Simulation summary

At the HSE06@PBE level, calcite CaCO3 (R-3c) shows a calculated band gap of 7.22 eV. At the r2SCAN level, ordered Cs0.25Rb0.75H (Pm-3m) shows a calculated band gap of 2.85 eV. At the GW (G0W0@PBE) level, ordered Sn0.25Si0.75 (P-4m2) shows a calculated band gap of 0.65 eV. Experimentally, Bi (R-3m) at ambient pressure has a smallest direct gap of 0.01 eV (semimetal, gap at L point, approximate). At the r2SCAN level, α-bismuth (at p = 4 GPa) shows a calculated band gap of 0.00 eV. At the PBE+D3(BJ) level, InAl2As3 (P3m1) (on the lattice of GaAl2As3) shows a calculated band gap of 0.93 eV. In experiments on In0.5Al0.5P (alloy, F-43m), the smallest direct gap is 2.69 eV (film, 5 K). According to PBEsol, ordered In0.5Al0.5P (P3m1) (under biaxial strain of +1.6% in the (0001) plane, other dimensions fixed) has a calculated band gap of 1.42 eV. At the RPBE level, K2Pt (Fm-3m) shows a calculated band gap of 1.53 eV. At the GLLB-SC level, NaCl-type barium telluride shows a calculated band gap of 3.08 eV.